We ran HSE06 on ordered SnS0.5Se0.5 (100) in Pmn2_1, no. 31 (6.2 Å thin film) and found that its electron affinity χ is 4.3 eV.
We ran SevenNet-l3i5+D3(BJ) (machine-learned potential) on β-quartz-type beryllium fluoride and found that its volume is 12 Å3/atom. Experiment gives it a volume of 12.43 Å³/atom (diffraction).
We ran PBEsol on a neutral C-on-Si antisite in Ge2SiC in P-4m2 (32-atom cell) and found that its density of states within about 0.4 eV of the Fermi energy is 0.082 states/eV per atom.
When a sheet of SnF4 in I4/mmm (2 layers) is calculated with LDA, the electron affinity χ is 7.4 eV.
When substitutional Ni (NiMo) in molybdenum in Im-3m, no. 229 (1/32 substitution) is calculated with r²SCAN, the density of states within about 0.4 eV of the Fermi energy is 0.666 states/eV per atom.
When Cu3AgIn3Sn in Pmm2, no. 25 is calculated with PET-OMat-S (machine-learned potential), the volume is 19 Å3/atom.
We ran LDA (VWN) on CdI2-type MgI2 in P-3m1 and found that its average electron effective mass is 0.47 mₑ.
When a neutral interstitial H atom (H_i) in ordered AlAs0.5Sb0.5 in R3m, no. 160 (calculated in a cell of 28 atoms) is calculated with PBEsol, the max. displacement of host atoms is 0.539 Å.
We ran PET-OMAD-S (machine-learned potential) on AlIn3P2AsSb in Cm and found that its Hill shear modulus is 26.13 GPa, its polycrystalline Young's modulus (Hill) is 68.06 GPa, its highest Γ-point phonon frequency of the simulation cell is 396.9 1/cm, its formation energy referenced to the Pm phases of In4P2AsSb and Al4P2AsSb is 8.674 meV per atom, its isotropic Poisson ratio (VRH) is 0.302 and its Vickers hardness HV from an empirical formula is 3.946 GPa.
When monoclinic tricobalt tetraselenide (001) (5.4 Å thin film) is calculated with PET-OMat-S (machine-learned potential), the E_surf is 0.7 J/m^2.
We ran PBE on the (001) surface of Pd2GeSi in P21/m (6.3 Å film) and found that its E_surf is 1.1 J/m^2.
We ran PBEsol on beta-InGaO3 (100) (6.3 Å thin film) and found that its ionisation energy is 6.8 eV.
We ran PBEsol on ordered Ba0.5Sr0.5O in C2/m, no. 12 (biaxially strained by -3.6% in the (11-20) plane ({110} in cubic notation)) and found that its theoretical largest eigenvalue gap in the neighborhood of the Fermi level is 2.193 eV and its theoretical HOMO-LUMO gap is 2.193 eV.
When an ultrathin sheet of CdI2-type platinum diselenide (number of layers: 3) is calculated with PBE (remark: doubtful), the vacuum work function is 4.5 eV.
When CuZnAl4 (100) in I422, no. 97 (12.2 Å thin film) is calculated with PBE+D3(BJ), the vacuum work function is 4.3 eV.
When nickel monosilicide (001) in Pmmn, no. 59 (9.4 Å thin film) is calculated with PW91 (remark: doubtful: it includes the strain energy of another functional's geometry), the E_surf is 1.4 J/m^2.